First-principles data

Task: estimate the HISS result for ZnPbSn2S2Se2 (P2/m).
Answer: volume 25.0 Å³ per atom

Task: estimate the MACE-MPA-0 (machine-learned potential) result for Ba3GaO5 (I4/mcm).
Answer: volume 18.1 Å³ per atom

Q: What does LDA give for Ti2ZrS4Se2 (P3m1)?
A: The volume is 19.3 Å³ per atom.

Task: estimate the r2SCAN+D3(BJ) result for Sb4SSeTe4 (Cm).
Answer: volume 30.2 Å³ per atom

Q: What does r2SCAN+SOC give for HgMoO4 (C2/c) (-2.4% biaxial strain in the (100) plane)?
A: The volume is 13.4 Å³ per atom.
Experimentally, unstrained HgMoO4 (C2/c) has a volume of 13.58 Å³/atom (diffraction).

Q: What does rVV10 give for PdS2Cl6 (P-1)?
A: The volume is 25.2 Å³ per atom.

Task: estimate the r²SCAN result for PtAgCu2 (Fm-3m).
Answer: volume 13.9 Å³ per atom

Task: estimate the r²SCAN result for 4H hexagonal Ag (ε_[11-20] = +2.4%, uniaxial).
Answer: volume 17.4 Å³ per atom
Measurements on unstrained Ag (P63/mmc) find a volume of 18.04 Å³/atom (diffraction).

Task: estimate the SevenNet-0 (machine-learned potential) result for La2GaGe3 (C2) (remark: doubtful: it relaxed to a cell whose proportions differ from the given one's by over 8%).
Answer: volume 24.0 Å³ per atom

Q: What does LDA give for TaCoRh (C2/m) (-1.5% biaxial strain in the (001) plane)?
A: The volume is 13.0 Å³ per atom.

Q: What does MS1 give for Mg2TaO3 (P-3m1)?
A: The volume is 9.7 Å³ per atom.

Q: What does MACE-MPA-0 (machine-learned potential) give for ordered Sn0.25Ge0.75 (P3m1)?
A: The volume is 26.3 Å³ per atom.

Task: estimate the SevenNet-0 (machine-learned potential) result for RhPtAl2 (Cmmm) (remark: doubtful: it relaxed to a cell whose proportions differ from the given one's by over 8%).
Answer: volume 14.1 Å³ per atom

Q: What does PBEsol give for ScAgS2 (P-3m1)?
A: The volume is 18.3 Å³ per atom.

Task: estimate the LDA result for Au4AgIn (C2/m).
Answer: volume 17.2 Å³ per atom

Task: estimate the LDA result for K2CaH3F (Immm).
Answer: volume 17.5 Å³ per atom

Q: What does MACE-MPA-0 (machine-learned potential) give for titanite (CaTiSiO5) (C2/c)?
A: The volume is 11.9 Å³ per atom.
Measurements on it find a volume of 11.43 Å³/atom (diffraction).

Q: What does HSE06+D3 give for AsCl2Br (P1) (6 GPa)?
A: The volume is 23.8 Å³ per atom.

Q: What does HSE06+D3(BJ) give for ordered W0.75Mo0.25SO (Pm)?
A: The volume is 13.9 Å³ per atom.

Task: estimate the PBEsol result for ordered BaCaSi0.5Ge0.5O4 (Pm).
Answer: volume 15.4 Å³ per atom

Task: estimate the r²SCAN result for ordered CdS0.75Te0.25 (Cm) (ε_[100] = -1.5%, uniaxial).
Answer: volume 27.5 Å³ per atom

Q: What does HISS give for Ni2B (I4/mcm) (ε_[001] = -1.2%, uniaxial)?
A: The volume is 8.3 Å³ per atom.
In the lab, unstrained Ni2B (I4/mcm) shows a volume of 8.82 Å³/atom (diffraction).

Task: estimate the LDA result for BeCdSe2 (I-42d).
Answer: volume 21.0 Å³ per atom

Q: What does SevenNet-l3i5+D3(BJ) (machine-learned potential) give for BiSbAlS4I (Cm)?
A: The volume is 24.5 Å³ per atom.

Task: estimate the PET-MAD-S 1.6 (machine-learned potential) result for GeSi2 (I-4m2) ((001) biaxial strain, ε = -3%).
Answer: volume 20.2 Å³ per atom

Task: estimate the r²SCAN result for RbO3Cl (P21/m).
Answer: volume 19.0 Å³ per atom
Measurements on RbO3Cl (R3m) find a volume of 17.51 Å³/atom (diffraction).

Task: estimate the PET-OMAD-S (machine-learned potential) result for Rb4HCl2Br (P2/m) (ε_[100] = +1%, uniaxial).
Answer: volume 35.0 Å³ per atom

Q: What does PBEsol give for TiNb2CN2 (I4mm)?
A: The volume is 10.3 Å³ per atom.

Q: What does LDA give for ordered AgIn0.5Al0.5Se0.5S1.5 (P1)?
A: The volume is 22.2 Å³ per atom.

Q: What does LDA give for ordered Mg0.75Cd0.25S (P-43m) (ε_[001] = -2.25%, uniaxial)?
A: The volume is 22.7 Å³ per atom.

Q: What does PET-OMat-S (machine-learned potential) give for CdTe (Pmmn)?
A: The volume is 39.8 Å³ per atom.
When CdTe (F-43m) is measured, the volume is 34.01 Å³/atom (diffraction).

Q: What does r2SCAN+D3(BJ) give for Hf2TiSe6 (R-3) ((0001) biaxial strain, ε = +1.5%)?
A: The volume is 24.7 Å³ per atom.